According to GFN1-xTB (tight binding), zinc-blende SiGe (uniaxial strain ∥ [111]: +2%) has an average electron effective mass of 0.31 m_0.
At the DFT (PBE) level, a two-dimensional (2D) nanosheet of SnGeSe<sub>4</sub> (remark: doubtful: the gap is so narrow that the bands may be inverted) shows an average electron effective mass of 0.37 m_0.
At the TPSS level, SnPbSSe [Pm] (-1.5% uniaxial strain along [010]) shows an average electron effective mass of 0.18 m_0.
At the DFT (PBE) level, the hafnium molybdenum oxide HfMoO<sub>5</sub> [Pmn2<sub>1</sub>, No. 31] (under an applied pressure of 2 GPa) shows an average electron effective mass of 1.05 m_0.
At the DFT (r2SCAN) level, the indium gallium aluminum arsenide InGa<sub>3</sub>Al<sub>2</sub>As<sub>6</sub> [P3m1, No. 156] shows an average electron effective mass of 0.09 m_0.
According to GLLB-SC, TiSi<sub>2</sub>O<sub>6</sub> [C2, No. 5] ((001) in-plane biaxial strain of -1%) (remark: doubtful) has an average electron effective mass of 9.06 m_0.
At the DFT-LDA level, Sn<sub>4</sub>Hf<sub>3</sub>GeN<sub>8</sub> [Pm, No. 6] ((100)-plane biaxial strain: +1%, cell clamped out of plane) shows an average electron effective mass of 0.50 m_0.
At the DFT (PBE) level, tetragonal Hf₂SrBaO₆ [P4/mmm] (+1% axial strain in the [110] direction) shows an average electron effective mass of 0.49 m_0.
According to mBJ, the tin zinc oxide SnZnO<sub>2</sub> [P4mm, No. 99] (under an applied pressure of 1 GPa) has an average electron effective mass of 0.54 m_0.
According to DFT (PBE), Hf2ZrTiSe8 [I-4] (remark: doubtful: the gap is so narrow that the bands may be inverted) has an average electron effective mass of 1.30 m_0.
According to DFT (PBEsol), Ga6AlP4As3 [R3m] has an average electron effective mass of 0.10 m_0.
At the DFT (PBEsol) level, the tungsten molybdenum oxide W<sub>2</sub>MoO<sub>9</sub> [Cmmm, No. 65] (uniaxial strain ∥ [001]: +0.75%) (remark: doubtful: the gap is so narrow that the bands may be inverted) shows an average electron effective mass of 0.22 m_0.
At the DFT (PBEsol) level, Al<sub>2</sub>AsSb [P3m1, No. 156] (remark: doubtful: the gap is so narrow that the bands may be inverted) shows an average electron effective mass of 0.08 m_0.
According to DFT (PBEsol), the sodium tantalum niobium oxide Na<sub>2</sub>TaNbO<sub>6</sub> [P4/mmm, No. 123] (remark: doubtful) has an average electron effective mass of 0.40 m_0.
At the DFT (PBE) level, Te<sub>6</sub>O<sub>11</sub>Br<sub>2</sub> [Cmcm, No. 63] (+3% shear, axes [001] and [010]) shows an average electron effective mass of 0.89 m_0.
At the DFT (PBE) level, Sn<sub>2</sub>GeSi<sub>7</sub> [Cm, No. 8] ((010) in-plane biaxial strain of +1%) (remark: doubtful: the gap is so narrow that the bands may be inverted) shows an average electron effective mass of 0.26 m_0.
At the r2SCAN+rVV10 level, the barium titanium zirconium oxide Ba<sub>2</sub>TiZrO<sub>6</sub> [P4/mmm, No. 123] shows an average electron effective mass of 0.67 m_0.
According to DFT (PBE), the hafnium zirconium oxide HfZr<sub>3</sub>O<sub>8</sub> [Amm2, No. 38] (under an applied pressure of 10 GPa) has an average electron effective mass of 0.81 m_0.
At the DFT (PBEsol) level, the zinc indium gallium oxide Zn<sub>3</sub>InGaO<sub>6</sub> [R3m, No. 160] (under an applied pressure of 3 GPa) shows an average electron effective mass of 0.18 m_0. Experimentally, Zn3InGaO6 (R-3m) at ambient pressure has an electron mass of 0.2 m_e (Seebeck coefficient against carrier density).
At the DFT (PBEsol) level, the potassium sodium gold antimonide KNa<sub>4</sub>AuSb<sub>2</sub> [R-3m, No. 166] shows an average electron effective mass of 0.51 m_0.
According to DFT (PBEsol), Al5As4Sb [R3m] (+1.6% uniaxial strain along [0001], other dimensions held) has an average electron effective mass of 0.32 m_0.
According to DFT (PBEsol), Zr<sub>3</sub>Si<sub>3</sub>N<sub>8</sub> [Pm, No. 6] has an average electron effective mass of 0.82 m_0.
According to DFT (PBE), Ge3Hf3N8 [R3] has an average electron effective mass of 0.32 m_0.
According to DFT-LDA, AlB3N4 [P-4m2] (+1.5% biaxial strain in the (110) plane) has an average electron effective mass of 0.48 m_0.
At the DFT (PBEsol) level, YScSi<sub>2</sub>O<sub>7</sub> [C2, No. 5] ((100) in-plane biaxial strain of -0.8%) shows an average electron effective mass of 1.84 m_0.
At the RPBE level, the tantalum sulfide Ta<sub>2</sub>S<sub>5</sub> [Pbam, No. 55] shows an average electron effective mass of 0.40 m_0.
At the DFT (PBE) level, the indium gallium aluminum sulfide InGa<sub>2</sub>AlS<sub>6</sub> [R3, No. 146] shows an average electron effective mass of 0.11 m_0.
According to DFT (PBEsol), the strontium lead titanium oxide SrPbTi<sub>2</sub>O<sub>6</sub> [P4/mmm, No. 123] ((001) in-plane biaxial strain of +0.75%) (remark: doubtful) has an average electron effective mass of 0.61 m_0.
At the DFT-LDA level, polar orthorhombic hafnia [Pca2<sub>1</sub>, No. 29] ((001)-plane biaxial strain: +3%, cell clamped out of plane) shows an average electron effective mass of 1.81 m_0.
According to TASK, the gallium aluminum phosphide GaAlP<sub>2</sub> [P-4m2, No. 115] ((001) in-plane biaxial strain of -1%) has an average electron effective mass of 0.49 m_0.
At the DFT (PBE) level, Al2Te3 [R3] (+3% shear strain between [1-100] and [0001]) shows an average electron effective mass of 0.16 m_0.
According to DFT (PBE), the indium aluminum arsenide In<sub>2</sub>AlAs<sub>3</sub> [Pm, No. 6] (uniaxial strain ∥ [100]: -2.4%) (remark: doubtful: the gap is so narrow that the bands may be inverted) has an average electron effective mass of 0.03 m_0.